Simulation summary

HSE06 run on silicon carbide (space group P-3m1) finished: computed band gap = 1.19 eV [expt.: SiC (4H, P63mc): band gap 3.26 eV (indirect)]
HSE06 run on WMoSe4 (space group Cmc21) finished: computed band gap = 1.89 eV [expt.: Mo0.5W0.5Se2 (monolayer, P63/mmc): optical gap 1.63 eV (monolayer, 12 K, photoluminescence)]
r2SCAN run on Hf2Sn intermetallic (space group I4/mmm) finished: computed band gap = 0.00 eV
HSE06+D3 run on GeSi4 (space group R3m) finished: computed band gap = 1.02 eV [expt.: Si0.8Ge0.2 (alloy, amorphous): optical gap 1.62 eV (film, hydrogenated (a-Si1-xGex:H), glow discharge)]